DFT results

Compound & Symmetry & Case & Theory & Remark & Result & lab value \\
\hline
trigonal Mg$_2$Pb$_3$S$_6$Sn & P3m1, trigonal & - & DFT-HSE06 & doubtful & calculated minimum direct band gap 0.904 eV & - \\
hexagonal BCo$_6$Sn$_2$ & P-62m, hexagonal & - & DFT-r2SCAN & doubtful & cell volume per atom 13 Å3/atom & - \\
hexagonal PtSiTi & P-62m, hexagonal & - & vdW-DF-cx & - & calculated band-gap energy 0.0 eV & - \\
orthorhombic Al$_2$Cu$_2$InSc$_2$Sn & Cmmm, orthorhombic & (100) biaxial strain, ε = +2.25% & DFT-HSE06 & doubtful & strain energy E$_s$ 9.915 meV/atom & - \\
cubic AgAlPtSc & F-43m, cubic & lattice fixed to that of ScPtCuAl & DFT-HSE06 & - & bulk modulus K 189 GPa & - \\
tetragonal AgBiCu & I4/mmm, tetragonal & -2.4% axial strain in the [100] direction & DFT-r2SCAN & - & cell volume per atom 20 Å3/atom & - \\
Y4AuHg & P4/mmm & on the lattice of Y4AuZn & DFT-r2SCAN & - & bulk modulus K 64 GPa & - \\
Mn2Zn2N & P4/mmm & - & DFT (LDA) & doubtful & net spin moment 0.8 μB/atom & - \\
rhombohedral C$_2$LiO$_6$V & R-3, rhombohedral & - & DFT-r2SCAN & - & net spin moment 0.2 μB/atom & - \\
Sr3Bi2S6 & R-3m & on the lattice of Sr3Bi2Se6 & rev-vdW-DF2 & doubtful: a control may not isolate what it is meant to, or may not be quite as described & calculated band-gap energy 1.2 eV & - \\
rhombohedral F$_6$HgPb & R-3, rhombohedral & - & DFT-r2SCAN & - & E$_f$ -1.9 eV per atom & - \\
tetragonal Al$_5$Ni$_4$Ru & P4/mmm, tetragonal & -0.75% axial strain in the [001] direction & DFT-PBEsol & - & cell volume per atom 12 Å3/atom & - \\
trigonal F$_6$MoPb & P312, trigonal & - & PBEsol+SOC & - & maximum site-projected spin moment 1.653 μB; highest atom-resolved orbital moment m$_L$ in absolute value 0.237 μB & - \\
cubic GaNiPdRh & F-43m, cubic & (001) biaxial strain, ε = +2% & DFT (LDA) & - & near-Fermi-level density of states (DOS, window half-width ≈ 0.2 eV) 1.183 states/eV per atom; ⟨v$_F$⟩ 1.670 10⁵ m/s; spin polarization near the Fermi level -50.39 %; maximum site-projected spin moment 0.470 μB; strain energy E$_s$ 3.564 meV/atom; mean in-plane stress σ$_∥$ (positive = tensile) 2.386 GPa & - \\
tetragonal Cu$_2$Ir$_4$TiZr & P4/mmm, tetragonal & (100) biaxial strain, ε = -1% & DFT-r2SCAN & - & lattice parameter c 14.50 Å; mass per unit volume 15.04 g/cm^3; nearest-neighbor distance averaged over all atoms 2.655 Å; distance from zirconium to the closest atom in its first coordination shell 2.718 Å; longest Zr–neighbour distance in the first coordination sphere 2.808 Å; out-of-plane strain normal to (100) 1.090 % & - \\
orthorhombic Hf$_2$Sn$_3$Ti$_3$Zr & Amm2, orthorhombic & - & HISS & - & near-Fermi-level density of states (DOS, window half-width ≈ 0.2 eV) 0.443 states/eV per atom & - \\
monoclinic C$_{20}$H$_{12}$Br$_2$N$_4$O$_4$ & Cc, monoclinic & - & PBEsol0 & - & calculated band-gap energy 3.0 eV & - \\
hexagonal CSe$_2$ & P6$_3$/mmc, hexagonal & - & DFT (LDA) & - & E$_f$ 1.5 eV per atom & - \\
tetragonal AlGaIr$_{12}$Ta$_2$ & I4/mmm, tetragonal & - & PET-OMat-S (machine-learned potential) & - & bulk modulus K 288 GPa & - \\
tetragonal Pb$_5$S$_2$SeTe$_2$ & I4mm, tetragonal & (110) biaxial strain, ε = +2% & MACE-MPA-0 (machine-learned potential) & - & cell volume per atom 33 Å3/atom & - \\
monoclinic C$_3$H$_9$ClSi & P2$_1$/m, monoclinic & - & PET-MAD-S 1.6+D3(BJ) (machine-learned potential) & - & cell volume per atom 11 Å3/atom & volume = 11.72 Å³/atom (157 K, diffraction) \\
Ni2CuGa & P4/mmm & - & DFT-PBEsol & - & near-Fermi-level density of states (DOS, window half-width ≈ 0.2 eV) 0.301 states/eV per atom; G$_{VRH}$ 83.26 GPa; E$_{VRH}$ 218.0 GPa; C11 274.7 GPa; C12 128.8 GPa; C13 165.8 GPa & - \\
trigonal PtSe$_8$Sn$_2$V & P3m1, trigonal & +0.8% axial strain in the [0001] direction & PBEsol+DMFT & - & largest persistent d-electron local moment in the paramagnet 1.623 μB; maximum instantaneous local moment of a d shell 2.238 μB; quasiparticle mass enhancement 2.712 & - \\
trigonal C$_8$Nb$_3$Si$_5$ & P3m1, trigonal & at p = 9 GPa & LAK & - & near-Fermi-level density of states (DOS, window half-width ≈ 0.4 eV) 0.314 states/eV per atom & - \\
trigonal IrMoO$_6$Ru & P3m1, trigonal & (0001) biaxial strain, ε = -2.4% & DFT-r2SCAN & - & cell volume per atom 10 Å3/atom & - \\
orthorhombic AgCoCuIr & Pmm2, orthorhombic & - & rMS-RPBEl & - & calculated band-gap energy 0.0 eV & - \\
cubic Ne & Fm-3m, cubic & - & r²SCAN+D4 & - & cell volume per atom 17 Å3/atom & - \\
cubic CoNbO$_6$Pb$_2$ & Fm-3m, cubic & - & rSCAN & - & E$_f$ -1.8 eV per atom & - \\
tetragonal Fe$_3$Mn$_2$Ni$_2$ & I4mm, tetragonal & (110) biaxial strain, ε = -1% & MACE-MPA-0 (machine-learned potential) & - & cell volume per atom 11 Å3/atom & - \\
trigonal Al$_2$BiLaO$_6$ & P-3m1, trigonal & - & DFT-PBEsol & - & cell volume per atom 13 Å3/atom & - \\
AgC2N3 & Cmcm & +1% uniaxial strain along [001] & DFT-HSE06 & - & calculated band-gap energy 4.1 eV & - \\
cubic CN & F-43m, cubic & - & vdW-DF-cx & doubtful: it includes the strain energy of another functional's geometry & ΔE (vs. Pnnm phase) 1893 meV/atom & - \\